DFT results

Compound; Space group; Case; experiment; Method; Result
NaFeS₂; I4̄2d, #122; -; -; DFT-r2SCAN; calculated E_g^dir 1.58 eV
MnI₂; I4̄2d, #122; -; MnI2 (P-3m1): band gap 4.4 eV (film, 1 layer, scanning tunnelling microscopy and spectroscopy); r2SCAN+U+rVV10; calculated E_g^dir 3.71 eV
CsRbInGa2; I4/mmm; -; -; DFT-HSE06; calculated E_g^dir 0.46 eV
RbMoS₂; P1̄, #2; -; -; r2SCAN+rVV10; calculated E_g^dir 0.86 eV
TlCuHfTe₃; P2₁/m, #11; -; -; DFT-HSE06; calculated E_g^dir 0.74 eV
CsTlCl₃; Fm3̄m, #225; -; -; DFT-HSE06; calculated E_g^dir 2.31 eV
NbBr₅; C2/m, #12; -; -; DFT-HSE06; calculated E_g^dir 2.51 eV
CoSeO4·H2O; C2/c; -; -; r2SCAN+U; calculated E_g^dir 3.48 eV
Li4TiO4; Fmm2; -; -; r2SCANh; "calculated E_g^dir 6.27 eV; volumetric mass density 2.58 g/cm³; formation energy ΔE_cp relative to the most competing phases 44 meV per atom"
CuCr2O4(SO4)2; P21/c; -; -; DFT-r2SCAN; calculated E_g^dir 0.28 eV
Rb₂AgI; R3̄m, #166; -; -; DFT-HSE06; calculated E_g^dir 2.14 eV
NaNbO₃; R3̄c, #167; -; NaNbO3 (Pbcm): smallest direct gap 4.45 eV (295 K, spectroscopic ellipsometry); DFT-r2SCAN; calculated E_g^dir 4.49 eV
Rb2AgBrF8; Immm; -; -; DFT-HSE06; calculated E_g^dir 2.86 eV
MgBeAlB₁₃; C2/m, #12; -; -; DFT-r2SCAN; calculated E_g^dir 0.89 eV
AgBaSeF; P4/nmm, #129; -; -; DFT-HSE06; calculated E_g^dir 2.33 eV
titanite-type CaGe2O5; C2/c; -; -; DFT-HSE06; calculated E_g^dir 4.66 eV
SrLuMgInSe₅; Cmc2₁, #36; -; -; DFT-HSE06; calculated E_g^dir 1.99 eV
CsC₈P; C2/m, #12; -; -; r2SCAN+rVV10; calculated E_g^dir 0.42 eV
SrCuN; I4/mmm; -; -; DFT-HSE06; "calculated E_g^dir 1.08 eV; volumetric mass density 4.94 g/cm³; formation energy ΔE_cp relative to the most competing phases 8 meV per atom"
LiCdAlF₆; R3̄, #148; -; -; DFT-HSE06; calculated E_g^dir 7.23 eV
NaHg2TaF6; Fm-3m; -; -; DFT-HSE06; calculated E_g^dir 3.76 eV
Tl₄NpO₅; I4/m, #87; -; -; DFT-r2SCAN; calculated E_g^dir 1.72 eV
olivine NaMnPO4; Pnma; -; density 3.41 g/cm³ (natrophilite, single crystal); DFT-HSE06; "calculated E_g^dir 5.17 eV; volumetric mass density 3.44 g/cm³"
In₂Cr₃O₁₂; C2, #5; spin-restricted; -; DFT-PBE; calculated E_g^dir 1.23 eV
TlLu₂AgSe₄; R3̄m, #166; -; -; DFT-HSE06; calculated E_g^dir 2.75 eV
Ba₂PCl; R3̄m, #166; -; -; DFT-HSE06; calculated E_g^dir 1.90 eV
RbCaSb; P4/nmm, #129; -; -; r2SCANh; "calculated E_g^dir 2.61 eV; volumetric mass density 3.33 g/cm³; formation energy ΔE_cp relative to the most competing phases -99 meV per atom"
Ba₂AgBSe₄; Fddd, #70; -; -; DFT-HSE06; calculated E_g^dir 2.83 eV
scheelite-type TlReO₄; -; -; -; DFT-HSE06; calculated E_g^dir 3.82 eV
LiSnN; P6₃mc, #186; -; -; DFT-HSE06; calculated E_g^dir 2.03 eV
Cs₂AgWBr₆; Fm3̄m, #225; -; -; DFT-HSE06; calculated E_g^dir 1.98 eV
BaC₂O₄·H₂O; C2/m, #12; -; -; r2SCAN+rVV10; calculated E_g^dir 3.71 eV